DFT results

rSCAN gives the (11-20) surface of rhombohedral TlBiS2 (thallium bismuth sulfide) (R-3m, rhombohedral) (8.2 Å thick) a conduction band minimum below the vacuum level of 3.20 eV.
PBE+D3(BJ) gives a neutral In vacancy defect (site 2 of 2) in epsilon-indium monoselenide (32-atom supercell) a mean outward relaxation of the nearest neighbours around the defect of -0.746 angstrom and a maximum host-atom displacement Δr_max of 1.350 angstrom.
WC predicts that a sheet of CdFeBr4 has a magnetic moment of 0.67 μ_B/atom.
r2SCAN+rVV10 gives a sheet of MnBi2Te4 (R-3m) (2 layers) a calculated E_g of 0.76 eV. In experiments on MnBi2Te4 (R-3m), the band gap is 0.06 eV (film, 2 layers, 7 eV laser ARPES).
r²SCAN gives a neutral Al-on-Ga antisite defect (site 3 of 5) in trigonal Ga5AlAs6 (P3m1, trigonal) (36-atom cell, μ_i = μ_i(pure element)) (remark: doubtful: it includes the strain energy of another functional's geometry) an energy of formation of -0.35 eV.
GGA-PBEsol predicts that the (111) surface of L12 LaPd3 (7.2 Å thick) has an average nearest-neighbour interatomic distance of 2.865 angstrom, a distance between the top and bottom atomic planes of the slab of 5.087 angstrom and a shortest interatomic contact of 2.845 angstrom.
r²SCAN predicts that the (110) surface of antifluorite Na2Se (Fm-3m) (19.3 Å film) has an average nearest-neighbour interatomic distance of 2.895 angstrom, a distance between the top and bottom atomic planes of the slab of 16.62 angstrom and a shortest interatomic contact of 2.849 angstrom.
GGA-PBEsol predicts that trigonal In2AlNP2 (P3m1, trigonal) (remark: doubtful) has a G_H of 29.13 GPa, a Young's modulus E in the Hill approximation of 78.61 GPa, a c11 of 124.6 GPa, a c12 of 75.01 GPa, a c13 of 54.63 GPa and a c33 of 166.3 GPa.